According to PBEsol+SOC, VFeCoGa (No. 216) (+0.8% biaxial strain in the (001) plane) has a density of states within about 0.2 eV of the Fermi level of 0.811 states/eV per atom, a largest spin moment on one atom of 0.552 μB and a largest orbital moment on one atom, in size of 0.010 μB. At the r2SCAN meta-GGA level, GaAlO3 (No. 148) shows a lattice constant a of 4.874 Å, a lattice constant c of 13.26 Å, a density of 5.287 g/cm³ and a mean distance to the nearest neighbour of 1.879 Å. According to HSE06 hybrid DFT, MgTl2ZnF6 (Fm-3m) has a lattice constant a of 8.269 Å, a density of 7.195 g/cm³, a mean distance to the nearest neighbour of 2.226 Å and a mean distance from Tl to its 12 nearest neighbours of 2.924 Å. At the DFT (PBEsol) level, BaBeSnO4 (Cm) shows a computed band gap of 2.71 eV. According to MACE-MPA-0 (machine-learned potential), TaPd2 (No. 63) (remark: doubtful) has a lowest optical phonon at the zone centre (negative if imaginary) of 133.6 cm⁻¹. According to r2SCAN+D3(BJ), Zn3ScAlS6 (No. 160) has a mean electron mass of 0.70 electron masses. According to DFT (PBEsol), LiCa2AgBr6 (R3) (on the lattice of LiCa2AgCl6) (remark: without LO-TO splitting) has a top optical phonon of 341 cm⁻¹. According to EAM (force field), Al4CoNi (No. 10) has a highest zone-centre vibration of the computed cell of 301.9 cm⁻¹. At the DFT (PBEsol) level, TiTaO4 (No. 109) shows a density of states within about 0.4 eV of the Fermi level of 0.515 states/eV per atom, a spin polarisation near the Fermi level of 36.98 % and a largest spin moment on one atom of 0.442 μB. According to r2SCAN meta-GGA, rock-salt SrO (Fm-3m) (-1.6% biaxial strain in the (001) plane) (remark: without LO-TO splitting) has a top optical phonon of 248 cm⁻¹. Experimentally, unstrained SrO (Fm-3m) has a highest zone-centre phonon of 224 cm⁻¹. According to r2SCAN+D3(BJ), BiSbSTe2 (No. 8) has a mean electron mass of 0.17 electron masses. At the PET-MAD-S 1.6 (machine-learned potential) level, Cu2Ga2STe3 (No. 5) shows a bulk modulus of 57 GPa. According to HISS, Li2CdSnTeSe3 (No. 8) (remark: doubtful) has a hole mass (harmonic mean over directions) of 0.483 m_e. At the DFT (PBEsol) level, LiYAuIn (No. 216) (on the lattice of LiYAuAl) shows a lowest optical phonon at the zone centre (negative if imaginary) of 134.6 cm⁻¹ and a birefringence (extraordinary less ordinary index) of 0.000. According to LDA (VWN), Cu3InAl2 (No. 123) has a density of states within about 0.2 eV of the Fermi level of 0.294 states/eV per atom. At the DFT (PBEsol) level, Mg2ZnAl (P63/mmc) shows a volume of 18.9 Å³ per atom. According to DFT-LDA, SnSi3 (No. 164) (remark: without LO-TO splitting) has a top optical phonon of 479 cm⁻¹. At the DFT (PBEsol) level, 10H-ZnS (-0.75% biaxial strain in the (11-20) plane) (remark: without LO-TO splitting) shows a top optical phonon of 343 cm⁻¹. In experiments on unstrained ZnS (F-43m), the highest zone-centre phonon is 278 cm⁻¹ (at 16 K, by Raman scattering). According to LDA+U, CdI2-type VI2 (P-3m1) has a net moment of 1.00 μB per atom. At the optB88-vdW level, SiP (No. 164) (-2% biaxial strain in the (0001) plane) shows a volume of 20.7 Å³ per atom. In the lab, unstrained SiP (Cmc21) shows a volume of 20.64 Å³/atom (293 K, diffraction). According to DD-RSH-CAM, InTaO4 (No. 65) (+2% uniaxial strain along [100]) has a computed smallest direct gap of 4.892 eV. At the SOGGA level, In2Ga2AsP3 (No. 160) shows a lowest optical phonon at the zone centre (negative if imaginary) of 38.47 cm⁻¹. At the GW (G0W0@LDA) level, RbLiS (P4/nmm) shows a computed band gap of 4.57 eV. At the MACE-MPA-0 (machine-learned potential) level, Co4HfNbSi4 (Cmmm) shows a shear modulus (Hill average) of 106.3 GPa, a Young's modulus (Hill average) of 272.0 GPa, a Poisson's ratio (Hill average) of 0.280, a longitudinal speed of sound in a polycrystal of 6.628 km/s, a transverse speed of sound in a polycrystal of 3.666 km/s and an elastic Debye temperature of 517.1 K. According to GW (G0W0@r2SCAN), Mg3VO4 (P2/c) (-2.4% biaxial strain in the (100) plane) has a computed band gap of 3.50 eV. At the LC-ωPBE level, Sc2O2Se (P-3m1) (-2% uniaxial strain along [0001]) shows a computed smallest direct gap of 7.725 eV, an energy relative to the unstrained cell of 3.933 meV/atom and a uniaxial stress, positive in tension of -4.307 GPa. According to r2SCAN meta-GGA, Ag2GeTe2Se (No. 36) has a computed band gap of 0.17 eV. According to PBE0, Cs2O (P-3m1) has a computed smallest direct gap of 3.365 eV. In experiments on Cs2O (R-3m), the smallest direct gap is 2.2 eV (powder, 4.2 K, optical absorption). According to DFT (PBEsol), Ni5Al3 (No. 65) (-1% biaxial strain in the (100) plane) has a volume of 11.2 Å³ per atom. At the r2SCAN+rVV10 level, NbF2Cl2 (No. 13) (at 4.5 GPa) shows a lattice constant a of 4.400 Å, a lattice constant b of 7.780 Å, a lattice constant c of 4.955 Å, a density of 3.951 g/cm³ and a mean distance to the nearest neighbour of 2.092 Å. At the PET-MAD-S 1.6 (machine-learned potential) level, Mg4ZnS5 (No. 160) (remark: without LO-TO splitting) shows a top optical phonon of 421 cm⁻¹. According to DFT (PBEsol), Pb4Se2STe (Cm) (remark: without LO-TO splitting) has a top optical phonon of 173 cm⁻¹.